First-principles data

## Sc₂NiGa (P4/mmm)
MACE-MPA-0 (machine-learned potential) results
modulus of rigidity (Hill average): 41.96 GPa
E_VRH: 108.0 GPa
stiffness matrix element C11: 130.8 GPa
stiffness matrix element C12: 64.07 GPa
stiffness matrix element C13: 64.21 GPa
stiffness matrix element C33: 113.1 GPa

## Mg₂CdZn₂O₅ (Imm2)
r2SCAN results
ΔH_f: -2.01 eV atom⁻¹

## Sc2HfCu2 (P-3m1)
PET-MAD-S 1.6 (machine-learned potential) results
ΔH_f: -0.02 eV atom⁻¹

## LaSc₂RhZn₂ (I4mm)
PET-MAD-S 1.6 (machine-learned potential) results
remark: doubtful: the cell and its end members may not have kept one structure
mixing enthalpy with respect to P4/mmm Sc₃RhZn₂ and P4/mmm La₃RhZn₂: 48.55 meV/atom

## Mg₆S₅Se (C2/m)
PBEsol results
ΔH_f: -1.45 eV atom⁻¹

## CsAgBr2 (R-3m), on the lattice of RbAgBr2
r2SCAN results
total (electronic + ionic) dielectric constant: 7.0

## CsAuCdSe₂ (Cmme), +1.5% (001) biaxial strain, out-of-plane dimension fixed
MS2 results
theoretical energy gap: 2.11 eV

## SnSi4Ge2C (Pm), -1% biaxial strain in the (001) plane
AM05 results
electronic density of states near the Fermi level (within about 0.2 eV): 0.134 states/eV per atom

## InGaAl₄N₃P₃ (Cm), uniaxial strain ∥ [100]: +1.5%
r2SCAN+D4 results
total energy per atom referenced to zero strain: 1.891 meV/atom
uniaxial stress (tension positive): 2.590 GPa

## Ag3PdNi (P2/m)
HSE06 results
electronic density of states near the Fermi level (within about 0.2 eV): 0.252 states/eV per atom
maximum local spin moment: 1.037 μB

## AgCd₂GaSe₄ (I-4)
r2SCAN results
remark: doubtful
total (electronic + ionic) dielectric constant: 10.6

## CaCd2Sb2 (P-3m1), at 4 GPa
BEEF-vdW results
mean atomic volume: 27.7 Å³/atom
measured: CaCd2Sb2 (P-3m1) at ambient pressure: volume 28.44 Å³/atom (diffraction)

## Ni3CuAl4 (P4/mmm)
r2SCAN results
lowest zone-centre optic mode frequency (negative when imaginary): 116.3 cm^-1

## In₄AlGaP₂As₄ (Cm), +1.5% (001) biaxial strain, out-of-plane dimension fixed
PBEsol results
remark: without LO-TO splitting
highest optical phonon frequency at Γ: 335 cm^-1

## D019 Ni₃Sn
BEEF-vdW results
electronic density of states near the Fermi level (within about 0.2 eV): 0.633 states/eV per atom

## Cd₅S₂SeTe₂ (I-4m2)
Stillinger-Weber (force field) results
stiffness matrix element C44: 32.26 GPa
Poisson's ratio (Hill): 0.271
longitudinal sound velocity v_l (polycrystalline): 3.936 km/s
speed of sound (shear waves, polycrystal): 2.207 km/s
elastic-constant Debye temperature T_D: 238.4 K

## GaSc₄N₅ (I4/m)
r2SCAN results
theoretical direct gap E_g,dir: 1.740 eV

## RbPtO₆I (P312), -1.6% (11-20) biaxial strain
HSE06 results
theoretical direct gap E_g,dir: 3.884 eV

## Cd₆ZrO₈ (Fm-3m)
HSE06 results
theoretical energy gap: 1.58 eV

## AuSiAs (R3m)
PBEsol results
lowest zone-centre optic mode frequency (negative when imaginary): 77.74 cm^-1

## Al₄N₃P (P-43m)
PET-OMat-S (machine-learned potential) results
modulus of rigidity (Hill average): 82.63 GPa
E_VRH: 210.4 GPa
stiffness matrix element C11: 225.9 GPa
stiffness matrix element C12: 119.1 GPa
stiffness matrix element C44: 110.7 GPa
Poisson's ratio (Hill): 0.273

## RbLi₂SbBr₆ (R-3), +0.8% (0001) biaxial strain
PET-MAD-S 1.6 (machine-learned potential) results
lowest zone-centre optic mode frequency (negative when imaginary): 37.68 cm^-1

## GaAlN₂ (P-4m2), +0.8% (001) biaxial strain
HSE06 results
mean atomic volume: 11.0 Å³/atom

## K₂MgCdP₂ (P-4m2)
GW (G₀W₀@r2SCAN) results
theoretical direct gap E_g,dir: 1.950 eV